DFT results

* 413 MAX phase AlTi$_{4}$N$_{3}$, +1.2% biaxial strain parallel to (0001): DFT-PBEsol volume 11 A^3/atom; vs experimental value: unstrained AlTi4N3 (P63/mmc): volume = 11.33 Å³/atom (diffraction)
* NiRh$_{4}$Sr$_{2}$P$_{3}$ [P$\bar{4}$m2], (100) plane strained biaxially by +2%, remaining dimensions unchanged: DFT-PBEsol (remark: doubtful) ΔE vs. the undeformed cell 12.24 meV/atom
* Ge₃TeSeS₄, 2D sheet: rSCAN (remark: doubtful) electron effective mass m* 0.27 m_0
* HfAg$_{3}$NaTe$_{4}$ [P$\bar{4}$3m]: AM05 volume 32 A^3/atom
* silicon(IV) oxide [Cc]: v2-sregTM calculated band gap 5.6 eV; vs experimental value: SiO2 (amorphous, fused silica): band gap = 9.0 eV (298 K)
* C6H4F8N2O6 [P-1], +1.6% biaxial strain in the (100) plane: HISS (remark: doubtful) harmonic average of the effective mass of holes over crystal directions 7.580 m_0
* LaCuAg3Si2 [Amm2], +1.5% biaxial strain in the (001) plane: PET-OMat-S (machine-learned potential) volume 19 A^3/atom
* NiLuLiGe [F$\bar{4}$3m]: DFT-r2SCAN electron effective mass m* 0.52 m_0
* PtSi$_{2}$O$_{4}$ [P2$_{1}$/c], under uniaxial strain of -1% in the [100] direction: r²SCAN+rVV10 (remark: doubtful) harmonic average of the effective mass of holes over crystal directions 0.679 m_0
* ZnMg$_{2}$PbTe$_{4}$ [Pmm2]: DFT-PBEsol lowest Γ-point phonon frequency excluding acoustic modes (imaginary reported as negative) 17.24 cm^-1, average ε$_{∞}$ 7.711, orientationally averaged refractive index in the long-wavelength limit 2.777
* TiCuAgF8 [P3m1], at 8 GPa: DFT-PBEsol (remark: doubtful) mean density of states in a window of roughly ±0.4 eV centred on E$_{F}$ 0.576 states/eV per atom, highest spin moment of any atom 0.170 μB
* RhCs$_{2}$Cl$_{2}$Br$_{4}$ [I4/mmm]: v2-sregTM net magnetic moment μ 0.1 μB per atom
* Cd$_{2}$ZnTi [P4/mmm]: DFT-r2SCAN (remark: doubtful: differences from other cells or methods may come from unequal k-meshes, smearings or other settings) elastic modulus C$_{44}$ 58.02 GPa
* AgNCO [Cmcm]: r²SCAN+rVV10 ΔE$_{f}$ 0.4 eV per atom
* Co$_{4}$NbTi$_{2}$Ge$_{4}$ [Immm], (010) plane strained biaxially by +1.5%, remaining dimensions unchanged: BEEF-vdW calculated band gap 0.0 eV
* Hg$_{4}$Sn$_{4}$Te$_{3}$Se$_{5}$ [Cmm2]: DFT (LDA) mean density of states in a window of roughly ±0.4 eV centred on E$_{F}$ 0.173 states/eV per atom
* AlCu$_{2}$AgTe$_{4}$ [I$\bar{4}$2m]: DFT-PBEsol volume 27 A^3/atom
* Sc4ZrS [C2/c]: DFT-PBEsol mean density of states in a window of roughly ±0.4 eV centred on E$_{F}$ 1.035 states/eV per atom
* Ag$_{3}$Ti$_{2}$ [Cmcm]: DFT-r2SCAN net magnetic moment μ 0.5 μB per atom
* Ti8NiCd3 [P4/mmm]: DFT-r2SCAN mean density of states in a window of roughly ±0.4 eV centred on E$_{F}$ 0.745 states/eV per atom
* BiScBa$_{2}$O$_{6}$ [P4/mmm], P4/mmm atomic arrangement with 33% mixed pairs: DFT-PBEsol volume 15 A^3/atom
* Zr$_{3}$HfPb$_{4}$S$_{12}$ [Pm]: B1WC calculated minimum vertical band gap 2.196 eV
* SeO2 [P212121], +2.4% shear strain between [100] and [001]: SCAN harmonic average of the effective mass of holes over crystal directions 8.367 m_0
* SnHg$_{2}$GeP$_{4}$ [I$\bar{4}$]: DFT-HSE06 calculated minimum vertical band gap 0.644 eV, harmonic average of the effective mass of holes over crystal directions 0.113 m_0
* Ni$_{4}$Ru$_{5}$Nb$_{3}$ [Pmmm], -3% biaxial strain parallel to (100): DFT-HSE06 calculated band gap 0.0 eV
* corundum-type Ta$_{2}$Mg$_{4}$O$_{9}$ [P$\bar{3}$c1]: B3LYP calculated minimum vertical band gap 6.266 eV
* Hf$_{2}$V$_{2}$C$_{3}$ [R3m]: DFT-PBEsol volume 12 A^3/atom
* In4Sn4BiSb3 [Pm]: DFT-HSE06 (remark: doubtful: it includes the strain energy of another functional's geometry) energy relative to the ordered P3m1 structure 0.451 meV/atom
* ZrNH [P4$_{2}$22]: DFT-r2SCAN energy relative to the ordered F$\bar{4}$3m structure 244.4 meV/atom
* AuSr$_{2}$LiO$_{4}$ [P4/mmm], (001) plane strained biaxially by +2%, remaining dimensions unchanged: SevenNet-0 (machine-learned potential) ΔE vs. the undeformed cell 9.261 meV/atom, average in-plane stress (σ$_{xx}$ + σ$_{yy}$)/2 (tensile > 0) 4.989 GPa
* ZnMn$_{3}$La$_{2}$Si$_{4}$ [P$\bar{4}$m2]: BEEF-vdW (remark: doubtful: it includes the strain energy of another functional's geometry) ΔE$_{f}$ -0.5 eV per atom
* LuPtC2 [P4/nmm]: DFT-r2SCAN calculated density 12.71 g/cm^3, average nearest-neighbor distance ⟨d$_{NN}$⟩ 1.820 Å, lattice parameter a 3.688 Å, cell length c 7.571 Å, mean distance between the platinum site and the 4 closest atoms 2.296 Å